Calculated properties

formula, space group, case, theory, result, expt.
Dy3Co3Zn, Cmcm, (021) slab, r2SCAN, "Ead (intact NH3, r2SCAN) -0.98 eV", -
V2AlC MAX phase, P63/mmc, (10-10) surface, r2SCAN, "Ead (intact NH3, r2SCAN) -1.02 eV", -
Ca4MgAl2Si3O14, P1, -, r2SCAN, calculated band gap 5.01 eV, -
Al2S3 (aluminium sulphide), Cc, -, r2SCAN, G 27 GPa; tensile modulus 65 GPa, -
Zn3BeS4, R3m, -, DD-r²SCANH with spin-orbit coupling, calculated band gap 4.43 eV, -
cubic lead hafnium oxide, Pm-3m, -, HSE06, calculated minimum direct band gap 3.50 eV, "PbHfO3 (perovskite, Pbam): band gap 3.4 eV (optical measurement)"
KLuZnTe3, Cmcm, -, r²SCAN+rVV10, volume per atom 31.6 Å³/atom, -
triclinic zinc molybdenum oxide, -, Li(Zn), "the study of a defect (r²SCAN, against HSE06's band edges)", dopant formation energy ΔEf at EF = E_VBM + Eg/2 0.72 eV, -